[B1WC] cubic YOF (F-43m): theoretical band gap = 7.40 eV; vs experimental value: YOF (R-3m): band gap = 7.2 eV (powder)
[DFT-PBEsol] CaTaNbO6 (Cm): formation energy = -2.98 eV per atom
[DFT-r2SCAN] Cs2NaLuI6 (Fm-3m): volume = 45.1 Å³ per atom
[DFT-r2SCAN] Mg2Pb2SnS5 (R3m, #160), under an applied pressure of 4 GPa (remark: without LO-TO splitting): highest zone-center phonon = 343 cm⁻¹
[MACE-MPA-0 (machine-learned potential)] HfPdAuGa (F-43m, #216): volume = 17.3 Å³ per atom
[r2SCAN-L] Ti2Os (P-3m1, #164): formation energy = -0.58 eV per atom
[optPBE-vdW] BaAuAgSn2 (F222, #22): volume = 27.8 Å³ per atom
[M05-2X] Mg3Te2S (Cc, #9), (001) biaxial strain, ε_∥ = +1.5%, ε_⊥ = 0: theoretical band gap = 5.01 eV
[DFT-HSE06] YAgSn (F-43m, #216): Poisson's ratio (Hill average) = 0.281, longitudinal speed of sound in a polycrystal = 4.258 km/s, transverse speed of sound in a polycrystal = 2.348 km/s, elastic Debye temperature = 265.7 K
[r2SCAN+SOC] HfTaTi2N2 (Pm, #6): volume = 13.2 Å³ per atom
[DFT-PBEsol] ZrSiC2 (P6_3mc, #186): hole mass (harmonic mean over directions) = 0.201 m_e, shear modulus (Hill average) = 44.34 GPa, Young's modulus (Hill average) = 122.1 GPa, elastic constant C11 = 275.1 GPa, elastic constant C12 = 93.66 GPa
[DFT-PBEsol] AlNbO4 (aluminum orthoniobate) (Cmmm, #65): hole mass (harmonic mean over directions) = 1.642 m_e, shear modulus (Hill average) = 119.6 GPa, Young's modulus (Hill average) = 304.2 GPa, Poisson's ratio (Hill average) = 0.272, longitudinal speed of sound in a polycrystal = 8.790 km/s
[HSE06+D3] AgAuN4Te2 (P-1, #2), -0.75% [010] uniaxial strain (remark: without LO-TO splitting): highest zone-center phonon = 2549 cm⁻¹
[DFT-HSE06] SrAg2Zn (R3m, #160): theoretical band gap = 0.00 eV
[DFT-HSE06] Pb3CdS2Se2 (R3m, #160), -1.5% [11-20] uniaxial strain: lattice constant a = 4.207 Å, lattice constant c = 41.38 Å, density = 7.592 g/cm³, mean distance to the nearest neighbour = 2.914 Å, shortest distance from Pb to its first shell of neighbours = 2.940 Å, longest distance from Pb to its first shell of neighbours = 3.073 Å
[DFT-r2SCAN] CdNbCu4 (F-43m, #216): lowest optical phonon at the zone centre (negative if imaginary) = 98.30 cm⁻¹
[SCAN] Ca2MgNSb (P4/mmm, #123): theoretical band gap = 0.00 eV
[DFT-PBEsol] Hf5TiS6 (P-62m, #189), biaxially strained by +2% in the (0001) plane: volume = 16.7 Å³ per atom
[DFT-PBEsol] TiRhCu (I4mm, #107): resistivity times mean free path, ρλ (in the basal plane) = 18.22 10⁻¹⁶ Ω m², resistivity times mean free path, ρλ (along c) = 23.89 10⁻¹⁶ Ω m²
[DFT-PBEsol] wurtzite BP (P63mc), +1% biaxial strain in the (10-10) plane: theoretical band gap = 0.83 eV; vs experimental value: unstrained BP (F-43m): band gap = 2.1 eV (indirect)
[DFT-r2SCAN] Mo2N (dimolybdenum nitride) (Pmmn, #59): density of states within about 0.2 eV of the Fermi level = 0.349 states/eV per atom, Drude plasma energy (mean over directions) = 4.335 eV, resistivity times mean free path, ρλ (mean over directions) = 13.86 10⁻¹⁶ Ω m²
[DFT-r2SCAN] Sc2S (P-3m1, #164), +1.2% [1-100] uniaxial strain: lowest optical phonon at the zone centre (negative if imaginary) = 177.3 cm⁻¹
[DFT-r2SCAN] SrHg3Ga (I4mm, #107), -1.5% [100] uniaxial strain: volume = 25.3 Å³ per atom
[PET-MAD-S 1.6 (machine-learned potential)] AlInGa2As3Sb (Amm2, #38): lowest optical phonon at the zone centre (negative if imaginary) = 39.85 cm⁻¹
[DFT (LDA)] CdSiN2 (I-42d): static dielectric constant = 10.9
[vdW-DF-cx] MgZn3O4 (Cmmm, #65), -1.6% [100] uniaxial strain: energy relative to the unstrained cell = 1.453 meV/atom, uniaxial stress, positive in tension = -3.420 GPa
[N12-SX] wurtzite GaN (P63mc), +1.2% uniaxial strain along [1-100]: theoretical smallest direct gap = 3.377 eV; vs experimental value: unstrained GaN (P63mc): band gap = 3.39 eV (bulk)
[DFT-r2SCAN] ScRhAu4 (C2/m, #12): density of states within about 0.2 eV of the Fermi level = 0.524 states/eV per atom, Drude plasma energy (mean over directions) = 4.083 eV, resistivity times mean free path, ρλ (mean over directions) = 14.75 10⁻¹⁶ Ω m²
[PET-MAD-S 1.6 (machine-learned potential)] half-Heusler HfPtGe: lowest optical phonon at the zone centre (negative if imaginary) = 166.6 cm⁻¹
[optB86b-vdW] TiNbGaAl (Pmmm), -1% biaxial strain in the (100) plane: density of states within about 0.2 eV of the Fermi level = 0.575 states/eV per atom, mean Fermi velocity = 4.674 10⁵ m/s, energy relative to the unstrained cell = 1.052 meV/atom, mean in-plane stress, positive in tension = -1.068 GPa
[rVV10] Cd2Al2Se5 (P-3m1, #164): shear modulus (Hill average) = 17.34 GPa, Young's modulus (Hill average) = 45.51 GPa, elastic constant C11 = 77.60 GPa, elastic constant C12 = 36.20 GPa, elastic constant C13 = 21.40 GPa, elastic constant C33 = 58.00 GPa
[B3PW91] BaMgO2 (P4/nmm, #129): theoretical smallest direct gap = 4.675 eV